We ran r²SCAN+SOC on Cl1 Cs4 I4 Tl1 (space group I4) and found that its formation energy per atom is -1.7 eV atom⁻¹.

When As3 Br1 Zn2 (space group C2/c) is calculated with DFT (PBEsol), the formation energy per atom is -0.3 eV atom⁻¹.

When Fr2Cs3RbH6 (space group Cm) is calculated with PET-MAD-S 1.6+D3(BJ) (machine-learned potential), the formation energy per atom is -0.2 eV atom⁻¹.

When Ga2 In2 S1 Te3 (space group P3m1) is calculated with PBEsol+D3(BJ) (remark: doubtful: it includes the strain energy of another functional's geometry), the formation energy per atom is -0.3 eV atom⁻¹.

When Mg1 O2 Sr1 (space group P4/mmm) is calculated with DFT (PBEsol), the formation energy per atom is -2.4 eV atom⁻¹.

When Ba1 In2 La1 Zn2 (space group P$\bar{3}$m1) is calculated with BLYP, the formation energy per atom is -0.5 eV atom⁻¹.

When Hf1 Nb4 (space group C2/m) is calculated with PET-OMat-S (machine-learned potential), the formation energy per atom is 0.0 eV atom⁻¹.

We ran r²SCAN+rVV10 on Cd1 Cl1 I1 O2 Pb2 (space group Cm) and found that its formation energy per atom is -1.3 eV atom⁻¹.

When W2S3Te (space group Imm2) is calculated with r²SCAN+rVV10, the formation energy per atom is -0.7 eV atom⁻¹.

We ran vdW-DF-cx on C4 Hf1 Sn2 Ti1 (space group P3m1) and found that its formation energy per atom is 0.3 eV atom⁻¹.

We ran DFT (LDA) on Ca1 Ge2 Si2 (space group P6$_3$/mmc) and found that its formation energy per atom is -0.2 eV atom⁻¹.

We ran LAK on Hf1 Mg1 O6 Y2 (space group R$\bar{3}$) (remark: doubtful: it includes the strain energy of another functional's geometry) and found that its formation energy per atom is -3.7 eV atom⁻¹.

When Mo1 O6 W1 (space group R3m) is calculated with mBEEF, the formation energy per atom is -2.2 eV atom⁻¹.

When Ba1 Cl1 H1 S1 (space group P6$_3$mc) is calculated with DFT (PBEsol), the formation energy per atom is -1.6 eV atom⁻¹.

We ran DFT (r2SCAN) on Ga2 In2 N5 Y1 (space group Imm2) and found that its formation energy per atom is -0.5 eV atom⁻¹.

We ran DFT (r2SCAN) on Au1 In2 Sn2 (space group P3m1) and found that its formation energy per atom is 0.0 eV atom⁻¹.

When Ba1 Pt1 Si1 Zn2 (space group I4mm) is calculated with DFT (PBEsol), the formation energy per atom is -0.5 eV atom⁻¹.

When Ge1 Si2 Ti2 (space group Immm) is calculated with TM, the formation energy per atom is -0.6 eV atom⁻¹.

When Ge1 S1 Sc2 Te3 (space group R3m) is calculated with r²SCAN+rVV10, the formation energy per atom is -1.2 eV atom⁻¹.

We ran DFT (r2SCAN) on Ge6 Ti2 V1 (space group C222) and found that its formation energy per atom is -0.3 eV atom⁻¹.

We ran DFT (LDA) on Cs1 I3 Pb1 (space group I4/mcm) (remark: doubtful: it includes the strain energy of another functional's geometry) and found that its formation energy per atom is -1.3 eV atom⁻¹. As measured, Cs1 I3 Pb1 (Pnma) has a formation enthalpy of -538.9 kJ/mol (solution calorimetry in DMSO).

When hexagonal MnCoGe is calculated with DFT (r2SCAN), the formation energy per atom is -0.2 eV atom⁻¹.

We ran rev-vdW-DF2 on Ag1 Ca1 Ge1 (space group P6$_3$/mmc) (remark: doubtful: it includes the strain energy of another functional's geometry) and found that its formation energy per atom is -0.4 eV atom⁻¹.

We ran DFT (PBEsol) on Ge4 Pb3 Si1 (space group R3m) and found that its formation energy per atom is 0.2 eV atom⁻¹.

When Hg1 Ti2 (space group I4/mmm) is calculated with OFR2, the formation energy per atom is -0.1 eV atom⁻¹.

We ran r²SCAN+SOC on Al9 Mo1 Nb1 Ta1 (space group Fmm2) and found that its formation energy per atom is -0.4 eV atom⁻¹.

We ran DFT (LDA) on As1 Mg1 P1 Si1 (space group I2$_1$2$_1$2$_1$) (remark: doubtful: it includes the strain energy of another functional's geometry) and found that its formation energy per atom is -0.4 eV atom⁻¹.

When Au1 Ba1 Bi1 Sr1 (space group F$\bar{4}$3m) is calculated with DFT (LDA), the formation energy per atom is -0.9 eV atom⁻¹.

We ran DFT (r2SCAN) on Cu3 Sb1 Te4 (space group P$\bar{4}$3m) and found that its formation energy per atom is -0.1 eV atom⁻¹.

When Al1 Ga1 La1 Zn2 (space group Imm2) is calculated with DFT (PBEsol), the formation energy per atom is -0.5 eV atom⁻¹.

When Se1 Te3 Zn4 (space group P$\bar{4}$3m) is calculated with PET-MAD-S 1.6 (machine-learned potential), the formation energy per atom is -0.6 eV atom⁻¹.

When As4 Ge3 Sc2 Si1 Zr2 (space group Fmm2) is calculated with DFT (r2SCAN), the formation energy per atom is -0.7 eV atom⁻¹.